Tm2Pd2Pb (P4/mbm): calculated and measured properties

### Volume
| source | value | notes |
|---|---|---|
| lab | 21.30 Å³/atom | diffraction |
| GGA-PBE | 22.08 Å³/atom | calculated |
| r²SCAN | 21.45 Å³/atom | calculated |